Computed values

NaVOH3 [P-1], in the unit cell of NaNbOH3
functional: DFT-HSE06
maximum site-projected spin moment: 0.782 μ_B

NaCoF4 [Cmmm]
functional: LDA+U
maximum site-projected spin moment: 3.212 μ_B

MnGa2Se4 (manganese selenogallate) [I-42m], -0.8% isotropic strain within the (001) plane
functional: DFT-PBE
maximum site-projected spin moment: 4.072 μ_B
strain energy per atom: 0.889 meV per atom
mean in-plane stress σ∥ (positive = tensile): -0.571 GPa
measured: unstrained MnGa2Se4 (I-4): ordered moment = 4.8 μB (for Mn, neutron powder diffraction at 4.2 and 3 K)

CuFeC2O6 [R-3]
functional: DFT-PBE
maximum site-projected spin moment: 3.669 μ_B

CoCl2 (cobalt dichloride), 2D form
functional: DFT-PBEsol
maximum site-projected spin moment: 2.472 μ_B

cubic perovskite caesium manganese fluoride
functional: DFT-HSE06
remark: not the ground state
maximum site-projected spin moment: 4.321 μ_B
measured: ordered moment = 4.77 μB (for Mn, 10 K, neutron powder diffraction)

manganese metatitanate-II
functional: TPSS
maximum site-projected spin moment: 4.009 μ_B
measured: ordered moment = 3.9 μB (for Mn, 2 K, neutron diffraction)

CaCeFe2O6 [R32]
functional: DFT-PBE
maximum site-projected spin moment: 2.539 μ_B

K2NaFe2F7 [Ccce]
functional: PBE+U
maximum site-projected spin moment: 3.770 μ_B

cubic CaVO3, under 9 GPa pressure
functional: DFT-r2SCAN
remark: doubtful
maximum site-projected spin moment: 0.647 μ_B

LiCo3O6 [C2/m], -1% isotropic strain within the (001) plane
functional: vdW-DF-C09
maximum site-projected spin moment: 0.534 μ_B
strain energy per atom: 2.519 meV per atom
mean in-plane stress σ∥ (positive = tensile): -4.253 GPa

Ca2Mn2N [P4/mmm]
functional: DFT-PBE
remark: doubtful: differences from other cells or methods may come from unequal k-meshes, smearings or other settings
maximum site-projected spin moment: 3.243 μ_B